First-principles data

Calculations on Cs₂SnTe₄ (Pnma) with r2SCAN+rVV10 yield a mean atomic volume of 42 Å^3/atom.
Calculations on CaFePH (P4/nmm) with r²SCAN yield a mean atomic volume of 15 Å^3/atom.
With r2SCAN+U, we obtain for Nd₈Cr₇IrO₂₄ (P1̄) a mean atomic volume of 12 Å^3/atom.
With r²SCAN, we obtain for BiHgO3 (R-3c) a mean atomic volume of 15 Å^3/atom.
With r2SCAN+rVV10, we obtain for TbMgGa (P6̄2m) a mean atomic volume of 22 Å^3/atom.
Calculations on delafossite LaCuO2 (R-3m) with r²SCAN yield a mean atomic volume of 18 Å^3/atom. As measured, LaCuO2 (R-3m) has a volume of 18.10 Å³/atom (diffraction).
With r²SCAN, we obtain for NaLiAu₂Ge₂ (Pmn2₁) a mean atomic volume of 19 Å^3/atom.
Calculations on Fe₃Ni₃B₂ (P2₁) with r2SCAN+rVV10 yield a mean atomic volume of 10 Å^3/atom.
Calculations on TlY₃O₆ (R3̄) with HSE yield a mean atomic volume of 15 Å^3/atom.
Calculations on Td-WTe₂ with optB86b-vdW yield a mean atomic volume of 26 Å^3/atom.
With r²SCAN, we obtain for layered perovskite KLaTiO₄ a mean atomic volume of 14 Å^3/atom. When it is measured, the volume is 14.20 Å³/atom (298 K, diffraction).
With r2SCAN+rVV10, we obtain for CaPd₂P₂ (I4/mmm) a mean atomic volume of 16 Å^3/atom.
With r²SCAN, we obtain for Li₂CoO₂ (P3̄m1) a mean atomic volume of 8 Å^3/atom.
With r²SCAN, we obtain for Zr₂NiGe₂ (C2/m) a mean atomic volume of 17 Å^3/atom.
With r²SCAN, we obtain for Ba₂LaBiO₆ (C2/m) a mean atomic volume of 17 Å^3/atom.
With GGA-PBEsol, we obtain for CaPt2Zn4 (P42/mnm) a mean atomic volume of 17 Å^3/atom.
Calculations on Ag₃SbS₄ (Pmn2₁) with HSE yield a mean atomic volume of 25 Å^3/atom.
With HSE, we obtain for Zn2As2O7 (C2/m) a mean atomic volume of 12 Å^3/atom. Experiment gives Zn2As2O7 (C2/c) a volume of 12.13 Å³/atom (240 K, diffraction).
Calculations on Au₃(BN₄O₁₂)(NO₂)₄(NO₃)₁₂ (P1̄) with HSE06+D3 yield a mean atomic volume of 13 Å^3/atom.
With r2SCAN+rVV10, we obtain for LiSbTe₂ (R3̄m) a mean atomic volume of 28 Å^3/atom.
Calculations on Ni₈Sn₇V(BO₃)₁₆ (R3̄) with r2SCAN+U yield a mean atomic volume of 9 Å^3/atom.
With r2SCAN+U, we obtain for MgMnZr₂O₆ (R3) a mean atomic volume of 12 Å^3/atom.
With r2SCANh, we obtain for Rb₁₆Li₈Al₈H₄₇Cl (P1) a mean atomic volume of 15 Å^3/atom.
Calculations on CaAs₂P (P1̄) with r²SCAN yield a mean atomic volume of 22 Å^3/atom.